DFT results

crystal, symmetry, case, experiment, functional, remark, result
ordered Mg0.5Zn0.5Se, P3m1, "under biaxial strain of +1.6% in the (0001) plane, other dimensions fixed", -, GGA-PBE, -, strain-induced change in total energy 4.217 meV atom⁻¹; average in-plane stress (σxx + σyy)/2 (tensile > 0) 1.745 GPa
CrRu2Al, Fm-3m, at the lattice parameters of CrFe2Al, -, GGA-PBEsol, -, nearest-neighbor distance averaged over all atoms 2.423 angstrom; average distance from the Ru site to its 8 nearest neighbors 2.423 angstrom
SnSiS, P4/nmm, -, -, HSE06, -, computed VBM–CBM gap 0.00 eV
SbP4TaO10, Pc, under biaxial strain of -1% in the (010) plane, -, GGA-PBE, -, CBM effective mass 2.04 m_e
Ag6Al5GaO12, P-31m, -, -, MACE-MPA-0 (machine-learned potential), without LO-TO splitting, highest phonon wavenumber at q = 0 (without LO–TO splitting) 670 cm^-1
CuBr, P63mc, -, CuBr (F-43m): band gap = 2.94 eV (298 K), GGA-PBE, -, "computed direct gap Eg,dir 0.293 eV"
ordered MoSe1.5Te0.5, P3m1, under biaxial strain of -1.6% in the (0001) plane, -, PBE+D3(BJ), doubtful, "mean electronic dielectric constant ε∞ 15.74; n_avg (long-wavelength limit, mean over directions) 3.967"
B2 ScRu, Pm-3m, -3% [110] uniaxial strain, -, GGA-PBE, without LO-TO splitting, highest phonon wavenumber at q = 0 (without LO–TO splitting) 220 cm^-1
MoSe2, -, sheet, -, WC, -, mean in-plane stiffness (2D Young's modulus) 113.7 N/m
cubic PbTiO3, Pm-3m, -, -, SCAN, doubtful, CBM effective mass 0.72 m_e
2H-WTe2, -, -, "WTe2 (1T' monolayer, Pmn21): band gap = 0.06 eV (monolayer, film, ARPES)", GW (G₀W₀@PBE), -, computed VBM–CBM gap 1.15 eV
VNCl, Cmmm, -, -, GGA-PBE, -, magnetic moment 0.18 μ_B/atom
beta-Hg, I4/mmm, -, Hg (P21/c): volume = 45.13 Å³/atom (diffraction), rev-vdW-DF2, -, cell volume per atom 26.7 Å3/atom
ordered Ga0.25Al0.75N, P-43m, -, -, GGA-PBEsol, without LO-TO splitting, highest phonon wavenumber at q = 0 (without LO–TO splitting) 703 cm^-1
ordered NaTa0.5Nb0.5O3, R-3, -2% [0001] uniaxial strain, -, GGA-PBE, -, cell volume per atom 12.1 Å3/atom
B19 WIr, -, -, volume = 14.78 Å³/atom (diffraction), SevenNet-l3i5 (machine-learned potential), -, cell volume per atom 15.2 Å3/atom
anatase HfO2, I41/amd, at 9 GPa, "HfO2 (monoclinic, P21/c) at ambient pressure: smallest direct gap = 5.61 eV (powder, 300 K, diffuse reflectance)", GGA-PBEsol, -, "computed direct gap Eg,dir 4.795 eV"
AgCu2Al, F-43m, -, -, GGA-PBE, -, "near-Fermi-level density of states (DOS, window half-width ≈ 0.2 eV) 0.276 states/eV per atom; average Fermi velocity 12.14 10⁵ m/s"
ordered In0.5Ga0.5As, Amm2, -, -, GGA-PBE, -, cell volume per atom 26.6 Å3/atom
MoReSn2Se8, P3m1, -, -, rev-vdW-DF2, -, cell volume per atom 22.9 Å3/atom
Ni2Ge, P63/mmc, -1% biaxial strain in the (0001) plane, -, GGA-PBE, -, strain component in the direction normal to (0001) 0.752 %
NbZn3, Pm-3m, at the lattice parameters of VZn3, -, SevenNet-0 (machine-learned potential), -, VRH shear modulus G 55.14 GPa; Young's modulus (Voigt–Reuss–Hill average) 150.9 GPa; C11 262.0 GPa; C12 156.2 GPa; C44 56.68 GPa; νH 0.369
WC-type NbN, P-6m2, under biaxial strain of -3.6% in the (10-10) plane, -, revTPSS, -, "near-Fermi-level density of states (DOS, window half-width ≈ 0.2 eV) 0.114 states/eV per atom; strain-induced change in total energy 70.03 meV atom⁻¹; average in-plane stress (σxx + σyy)/2 (tensile > 0) -30.02 GPa"
cubic ZnSe, -, under biaxial strain of +0.5% in the (001) plane, unstrained ZnSe (F-43m): static permittivity = 9.1 (clamped), GGA-PBEsol, doubtful, static dielectric constant ε0 10.4